How well do first-principles methods describe C4H8N12O6 (P21/c)?

Volume: lab: 10.07 Å³/atom (293 K, diffraction) | calculated: rVV10 9.651 Å³/atom; r²SCAN+rVV10 9.34 Å³/atom